DFT results

| Compound | Space group | System | Theory | Result | experimental value |
|---|---|---|---|---|---|
| LiPt3B | P-62m | (10-10) surface | r2SCAN | γ$_{surf}$ 1.53 J/m² | - |
| zirconium(IV) silicate | I4$_{1}$/amd | - | r2SCAN | STH binding energy 0.33 eV; single-particle level of the hole polaron measured from the VBM 1.28 eV | - |
| AlScGe | Cmcm | - | r2SCAN | density 4.48 g/cm3; ΔE vs. competing phases -25 meV/atom; crystal binding energy relative to isolated atoms 4.47 eV per atom; density of states at the Fermi energy 0.31 per eV per atom | - |
| NbRuBi | F-43m | - | r²SCAN+rVV10 | density 10.94 g/cm3; ΔE vs. competing phases 51 meV/atom; crystal binding energy relative to isolated atoms 5.49 eV per atom | - |
| RuThC$_{2}$ | Amm2 | - | r²SCANh | net magnetic moment μ 0.00 μB per atom | - |
| ScOs (B$_{2}$) under conditions of osmium richness 0.3 | - | - | VASP (PBEsol) | mean work function ⟨φ⟩ 2.96 eV; mean value of the surface stress -0.223 N/m | - |
| Be$_{2}$HgF$_{6}$ | C2/c | - | r²SCAN+rVV10 | conduction-band density of states effective mass 0.82 m0; lightest principal electron mass 0.71 m0; maximum directional electron effective mass 1.17 m0; splitting between the lowest and next conduction bands at the conduction band minimum 1.38 eV; DOS effective mass m$_{d}$* for holes 12.25 m0; smallest principal effective mass of holes 5.29 m0 | - |
| N,N,1,1-tetramethylsilanamine (150 °C) | - | - | B3LYP-D3(BJ) | ΔE$_{rxn}$ on oxide -0.77 eV | - |
| ultrathin H–Si$_{1}$Ge$_{1}$–H layer carrying 8×10¹² holes per square centimeter under 1.5% compression | - | - | VASP (PBE, rigid bands) | ΔE$_{g}$ (Stark) -68 meV; applied gate bias -0.327 V; capacitive equivalent thickness 1.75 nm | - |
| NaKSO$_{4}$ | P3m1 | - | r2SCAN | net magnetic moment μ 0.00 μB per atom | - |
| defect chalcopyrite CdAl2Se4 | I-4 | - | DD-RSH-CAM with spin-orbit coupling | theoretical E$_{gap}$ 3.58 eV | optical gap = 2.95 eV (assuming a direct transition, at room temperature, by optical transmittance and reflectance, on a single crystal) |
| scandium oxyiodide | C2/m | - | HSE06+D3 | volume 21.3 Å^3/atom | - |
| InAsO$_{4}$·H$_{2}$O | P-1 | - | DD-r²SCANH with spin-orbit coupling | DD-r2SCANH minimum direct gap minus fundamental gap 0.09 eV | - |
| Al$_{4}$La | I4/mmm | H$_\text{i}$ center | r2SCAN | E$_{bind}$ (single H interstitial) -0.40 eV; relaxation volume of one H interstitial 3.0 Å^3; M$_{tot}$(host cell + one H atom) − M$_{tot}$(host cell) 0.00 μ_B | - |
| Cu Σ5(210) with B and Mo | - | - | VASP (PBEsol) | boundary energy σ$_{GB}$ -0.927 J/m²; work per unit area to separate the interface into two free surfaces 3.70 J/m²; GB excess volume 0.884 Å | - |
| Ru3ZnGaAl3 | P4mm | - | r2SCAN | net magnetic moment μ 0.00 μB per atom | - |
| Pd/Pt/Au(111), 200 °C | - | - | RPBE adsorption energies and vibrations in a desorption rate by detailed balance | desorption temperature T$_{des}$ 551 K | - |
| PdBa | P6$_{3}$/mmc | (11-20) slab | PBE | work function Φ 2.40 eV | - |
| CaBaTe$_{2}$ | R-3m | - | HSE06 | theoretical smallest direct gap 2.94 eV | - |
| K2PdF6 | P-3m1 | - | r²SCAN+rVV10 | volume 14.0 Å^3/atom | volume = 14.68 Å³/atom (diffraction) |
| NiHfP | Pnma | - | r2SCAN | density 10.84 g/cm3; ΔE vs. competing phases 47 meV/atom; crystal binding energy relative to isolated atoms 5.91 eV per atom; density of states at the Fermi energy 0.44 per eV per atom | - |
| Ga$_{24}$Rh$_{11}$Li$_{9}$ | C2/m | - | r2SCAN | density 7.91 g/cm3; ΔE vs. competing phases 39 meV/atom; crystal binding energy relative to isolated atoms 3.75 eV per atom; density of states at the Fermi energy 0.25 per eV per atom | - |
| hydrated lime | P-3m1 | - | DD-r²SCANH | DD-r2SCANH minimum direct gap minus fundamental gap 0.00 eV | - |
| silver(I) sulfide | P2$_{1}$2$_{1}$2$_{1}$ | - | r²SCAN+rVV10 | density 7.65 g/cm3; ΔE vs. competing phases -44 meV/atom; crystal binding energy relative to isolated atoms 3.24 eV per atom | Ag2S (P21/c): density = 7.326 g/cm³ (298 K), cohesive energy = 3.03 eV per atom (heats of formation) |